Simulation summary

Formula, Symmetry, Case, Method, Remark, Result, measured
ZnSc2O4 spinel, -, -, DFT-LDA, doubtful: it includes the strain energy of another functional's geometry, enthalpy of formation -3.35 eV/atom, -
InGaAlP3, Imm2, +1% biaxial strain in the (001) plane, revPBE, -, m_e* 0.12 mₑ, -
HfCrN2, P-6m2, on the lattice of HfWN2, GGA-PBEsol, doubtful, mean nearest-neighbour distance 2.170 angstrom; average of the 6 shortest interatomic distances from the Cr site 2.106 angstrom, -
SnSi2Ge3, Cm, Cm order, GGA-PBEsol, -, largest normal-mode wavenumber at the simulation cell's Brillouin-zone center 394.2 cm-1; ΔE vs. Cc order 18.47 meV atom⁻¹, -
Zr2CN, Fd-3m, -, PET-OMAD-S (machine-learned potential), -, enthalpy of formation -1.52 eV/atom, -
NaFeNbO4, P4_322, -, PBE+U, -, volume 12.8 Å³ per atom, -
sillimanite (Al2SiO5), Pnma, -0.8% biaxial strain in the (100) plane, GGA-PBEsol, -, volume 10.4 Å³ per atom, unstrained Al2SiO5 (Pnma): volume = 10.37 Å³/atom (diffraction)
Cs2Pb2Cl3Br3, P-4m2, at 2 GPa, r2SCAN meta-GGA, -, m_e* 0.23 mₑ, -
Li2ClI, R-3m, -1.2% biaxial strain in the (10-10) plane, DFT-LDA, -, "energy difference ΔE with respect to the unstrained lattice 1.302 meV atom⁻¹; average in-plane normal stress (+ tensile, − compressive) -0.770 GPa", -
bcc ruthenium metal, -, -, r2SCAN meta-GGA, -, density of states within about 0.2 eV of the Fermi energy 1.805 states/eV per atom; mean Fermi velocity ⟨v_F⟩ 3.946 10⁵ m/s; energy with respect to the hexagonal close-packed structure 652.4 meV atom⁻¹, -
NaBiSn2O6, P4mm, at 1.5 GPa, MACE-MPA-0 (machine-learned potential), -, volume 13.8 Å³ per atom, -
GaP (gallium(III) phosphide), -, +1.5% shear strain between [110] and [001], HSE06@PBE, -, calculated direct band gap 2.732 eV, unstrained GaP (F-43m): smallest direct gap = 2.78 eV (E0 end point of the alloy series)
Nb5S8, -, "2D sheet, +1.6% biaxial strain in its plane", PET-OMAD-S (machine-learned potential), -, energy difference ΔE with respect to the unstrained lattice 5.808 meV atom⁻¹; average in-plane stress (tensile positive) 3.934 N/m, -
monoclinic lutetium(III) oxide, C2/m, -, GGA-PBE, -, closest interatomic contact involving lutetium 2.166 angstrom, -
HfSiO4 (hafnium orthosilicate), P2, -, GGA-PBEsol, doubtful, harmonic average of the effective mass of holes over crystal directions 2.215 mₑ, -
Ta2CrC2, R-3m, -, PET-OMat-S (machine-learned potential), -, bulk modulus 227 GPa, -
SnZnS2, R-3m, +3% uniaxial strain along [0001], rev-vdW-DF2, -, volume 25.5 Å³ per atom, -
NaLiI6O16, P-4, -, PET-OMat-S (machine-learned potential), -, volume 16.3 Å³ per atom, -
Zn3In2O6, R3m, -, GGA-PBEsol, -, unit-cell edge length a 3.413 angstrom; lattice parameter c 41.74 angstrom; theoretical density 6.172 g/cc; mean nearest-neighbour distance 2.001 angstrom, -
CuAlS2, Pmn21, -, PET-MAD-S 1.6 (machine-learned potential), -, volume 18.5 Å³ per atom, CuAlS2 (I-42d): volume = 18.57 Å³/atom (diffraction)
rock-salt ScN, Fm-3m, +2% biaxial strain in the (001) plane, GGA-PBEsol, -, softest optical mode frequency at q = 0 (negative if unstable) 241.7 cm-1, -
HfCoGa, P-62m, "-4.5% biaxial strain in the (10-10) plane, other dimensions held", GGA-PBEsol, -, mean nearest-neighbour distance 2.436 angstrom; min. Hf–1NN distance 2.524 angstrom; largest Hf–ligand distance in the first coordination shell 2.854 angstrom, -
half-Heusler YNiBi, -, +1.5% biaxial strain in the (001) plane, GGA-PBEsol, -, volume 22.3 Å³ per atom, -
BiAlO3, R3m, +0.5% biaxial strain in the (0001) plane, HSE06@PBE, -, calculated band gap 4.02 eV, -